Crystal  Symmetry  System  Method  Remark  Result  lab value
PdCuSbO  P4/nmm  -  r²SCAN  without LO-TO splitting  ω_max(Γ) 524 cm^-1  -
infinite-layer CaCuO₂  -  -  r²SCAN  -  lowest optical-branch frequency at the BZ center (negative for an imaginary mode) 142.5 cm^-1  -
In₄Al₃P₆Sb  Cm, no. 8  shear strain of +3% between the [001] and [010] directions  GW (G₀W₀@PBEsol)  -  theoretical direct band gap 1.655 eV  -
PtVTe3S  P3m1  -  r2SCAN+D3(BJ)  -  second-order elastic constant C13 28.63 GPa; second-order elastic constant C33 46.03 GPa; second-order elastic constant C44 19.47 GPa; maximum site-projected spin moment 1.905 μ_B; νH 0.296  -
ScTiRuFe  F4̄3m, no. 216  same cell size and shape as ScZrRuFe  rSCAN  doubtful  net spin moment 0.29 μ_B/atom  -
Cd5HgSe6  P31m  -  LDA  doubtful: the gap is so narrow that the bands may be crossed or inverted  theoretical direct band gap 0.104 eV  -
NaLiBe2Sb2  P-3m1  +3.6% uniaxial strain along [11-20], other dimensions held  GGA-PBEsol  -  theoretical VBM–CBM gap 0.59 eV  -
YFeSi₂  C2/m, no. 12  -  PET-OMat-S (machine-learned potential)  -  highest zone-center phonon frequency of the computed cell 382.8 cm^-1  -
SeO₂  C2/c, no. 15  -  rev-vdW-DF2  -  lowest optical-branch frequency at the BZ center (negative for an imaginary mode) 107.2 cm^-1  -
Cu₂PtAl₃  Cmmm, no. 65  -  TM  -  enthalpy of formation -0.42 eV/atom  -
MoSe₃  P2₁/c, no. 14  -  HSE  -  theoretical VBM–CBM gap 0.00 eV  -
Sc₃Ru₂Tl  P4/mmm, no. 123  -  r2SCAN+SOC  -  electronic density of states near the Fermi level (within about 0.4 eV) 0.425 states/eV per atom  -
Ti₆O  Cmmm, no. 65  -  MACE-MPA-0 (machine-learned potential)  -  V/N 14.9 Å³ per atom  Ti6O (P-31m): volume = 15.43 Å³/atom (diffraction)
RbClF  I4/mmm  -  GGA-PBEsol  -  V/N 24.3 Å³ per atom  -
CaPdAg4  F-43m  -1% biaxial strain in the (111) plane  r²SCAN  -  V/N 19.0 Å³ per atom  -
PdF₄  Fdd2, no. 43  +0.8% equibiaxial strain in (001)  GGA-PBEsol  -  V/N 12.8 Å³ per atom  unstrained PdF4 (Fdd2): volume = 12.57 Å³/atom (diffraction)
IrRhHgGa  F4̄3m, no. 216  -  MS2  -  electronic density of states near the Fermi level (within about 0.2 eV) 0.342 states/eV per atom; average Fermi velocity 6.561 10⁵ m/s  -
RbMgSbCl₆  P312, no. 149  -  HSE  -  volumetric mass density 2.538 g/cm³; mean nearest-neighbour (NN) spacing 2.629 angstrom; cell length a 6.769 angstrom; unit-cell parameter c 7.326 angstrom; average Mg-site bond length (6 nearest neighbors) 2.522 angstrom  -
elpasolite Cs₂NaFeCl₆  -  shear strain of +1.5% between the [001] and [110] directions  LDA  -  maximum site-projected spin moment 3.881 μ_B  unstrained Cs2NaFeCl6 (Fm-3m): ordered moment = 3.4 μB (for Fe, 1.5 K, neutron powder diffraction)
TaIrCoAl  R3m, no. 160  -1% equibiaxial strain in (110)  GGA-PBEsol  -  net spin moment 0.00 μ_B/atom  -
BaSrSi₄  F4̄3m, no. 216  -  HSE  -  average electron effective mass 0.18 mₑ  -
TiCoPtGa  I4̄m2, no. 119  under an applied pressure of 4 GPa  HSE  without LO-TO splitting  ω_max(Γ) 298 cm^-1  -
HfMoGe  Pnma, no. 62  under biaxial strain of +4.5% in the (100) plane, other dimensions fixed  HSE  -  theoretical VBM–CBM gap 0.00 eV  -
LaPbO₂Cl  P2₁/m, no. 11  -  SevenNet-0+D3(BJ) (machine-learned potential)  -  enthalpy of formation -2.45 eV/atom  -